Computed values

[rVV10] Ca2Pd2CoNiP4 in C222: density of states within about 0.2 eV of the Fermi level = 0.502 states/eV per atom, spin polarisation near the Fermi level = -14.98 %, largest spin moment on one atom = 0.866 μB
[HSE06] tetragonal Ti5Co in P4/mmm (remark: doubtful: the cells may be in different spin or electronic states, so their differences needn't come from the stated change): density of states within about 0.2 eV of the Fermi level = 0.803 states/eV per atom
[LDA] orthorhombic Ca2Au in Cmce: density of states within about 0.2 eV of the Fermi level = 0.802 states/eV per atom
[r2SCAN+SOC] YSc2In3 in P4/mmm: density of states within about 0.2 eV of the Fermi level = 0.553 states/eV per atom
[LDA] Ta3NbCr2 in P4/mmm: density of states within about 0.2 eV of the Fermi level = 1.002 states/eV per atom
[r2SCAN+SOC] monoclinic TaMoGe2Si2 in C2/m: density of states within about 0.2 eV of the Fermi level = 0.264 states/eV per atom
[vdW-DF2] trigonal LaYCu2Ge2 in P-3m1: density of states within about 0.2 eV of the Fermi level = 0.289 states/eV per atom
[rev-vdW-DF2] hcp Ru in P63/mmc: density of states within about 0.2 eV of the Fermi level = 0.819 states/eV per atom, mean Fermi velocity = 6.439 10⁵ m/s
[HSE12s] PtAl4Sn in P4/mmm: density of states within about 0.2 eV of the Fermi level = 0.214 states/eV per atom
[r2SCAN] ZrAu2Al in P63/mmc: density of states within about 0.2 eV of the Fermi level = 0.497 states/eV per atom
[r2SCAN+SOC] tetragonal ordered Ta1.5Nb0.5W in P4/mmm: density of states within about 0.2 eV of the Fermi level = 0.944 states/eV per atom
[HSE06] rhombohedral YZrN2 in R-3m: density of states within about 0.2 eV of the Fermi level = 0.205 states/eV per atom, mean Fermi velocity = 9.307 10⁵ m/s
[HSE06] ZrIn3 in I4/mmm, -1.2% biaxial strain in the (001) plane: density of states within about 0.2 eV of the Fermi level = 0.282 states/eV per atom, mean Fermi velocity = 7.880 10⁵ m/s, energy relative to the unstrained cell = 4.314 meV/atom, mean in-plane stress, positive in tension = -2.478 GPa
[HSE06] cubic Nb3Ni in Pm-3n: density of states within about 0.2 eV of the Fermi level = 0.573 states/eV per atom
[HSE06] AgAuIn2 in P-3m1, on the lattice of PdAuIn2: density of states within about 0.2 eV of the Fermi level = 0.350 states/eV per atom, mean Fermi velocity = 11.96 10⁵ m/s
[AM05] trigonal HfWSi2C4 in P3m1: density of states within about 0.2 eV of the Fermi level = 0.322 states/eV per atom
[rev-vdW-DF2] tetragonal SrAu2Sn2 in I4/mmm: density of states within about 0.2 eV of the Fermi level = 0.460 states/eV per atom
[HISS] Sn2AsSe in R-3m: density of states within about 0.2 eV of the Fermi level = 0.426 states/eV per atom, mean Fermi velocity = 7.761 10⁵ m/s
[r2SCAN] tetragonal Ti2Zn2NiCuAl2 in P-4m2: density of states within about 0.2 eV of the Fermi level = 0.469 states/eV per atom
[r2SCAN+rVV10] hexagonal MgZn6In in P-6m2: density of states within about 0.2 eV of the Fermi level = 0.305 states/eV per atom
[HSE06] orthorhombic La2CuAu in Amm2, same cell size and shape as La2PtAu: density of states within about 0.2 eV of the Fermi level = 0.619 states/eV per atom, mean Fermi velocity = 3.917 10⁵ m/s
[r2SCAN-L] tetragonal Ta2VMo3 in P4/mmm, same cell size and shape as Ta2NbMo3: density of states within about 0.2 eV of the Fermi level = 0.855 states/eV per atom
[LDA] hexagonal Y3Sc3PtSi2 in P-62m: density of states within about 0.2 eV of the Fermi level = 1.452 states/eV per atom
[LDA] tetragonal TaNb2Mo5 in I4/mmm, (001) plane strained biaxially by -1.5%: density of states within about 0.2 eV of the Fermi level = 0.528 states/eV per atom, energy relative to the unstrained cell = 10.94 meV/atom, mean in-plane stress, positive in tension = -7.675 GPa
[r2SCAN] Mo2CuRh in I4/mmm: density of states within about 0.2 eV of the Fermi level = 1.073 states/eV per atom, mean Fermi velocity = 3.451 10⁵ m/s, Drude plasma energy (mean over directions) = 5.593 eV, Drude plasma energy (in the basal plane) = 5.987 eV, Drude plasma energy (along c) = 4.708 eV, resistivity times mean free path, ρλ (mean over directions) = 7.034 10⁻¹⁶ Ω m²
[MS2] tetragonal LaPtBi2 in P4/nmm: density of states within about 0.2 eV of the Fermi level = 0.631 states/eV per atom
[rVV10] orthorhombic Cu5Ga in Cmmm, (001) plane strained biaxially by +1%: density of states within about 0.2 eV of the Fermi level = 0.317 states/eV per atom
[LDA] L12 Fe3Pt in Pm-3m, (110) plane strained biaxially by -1.2%: density of states within about 0.2 eV of the Fermi level = 1.296 states/eV per atom, mean Fermi velocity = 2.816 10⁵ m/s, spin polarisation near the Fermi level = -40.29 %, largest spin moment on one atom = 2.586 μB; vs observed: unstrained Fe3Pt (Pm-3m): ordered moment = 2.7 μB (for Fe)
[r2SCAN+SOC] Mg3SnS4 in P4/mmm, +5.4% shear strain between [100] and [001]: density of states within about 0.2 eV of the Fermi level = 0.018 states/eV per atom, energy relative to the unstrained cell = 6.821 meV/atom, shear stress = 2.059 GPa
[HSE06] tetragonal Y2ZrN3 in I4/mmm: density of states within about 0.2 eV of the Fermi level = 0.163 states/eV per atom
[vdW-DF-C09] SrTa2Pt2 in I4/mmm: density of states within about 0.2 eV of the Fermi level = 0.801 states/eV per atom
[BEEF-vdW] hexagonal MoRu7 in P-6m2: density of states within about 0.2 eV of the Fermi level = 0.950 states/eV per atom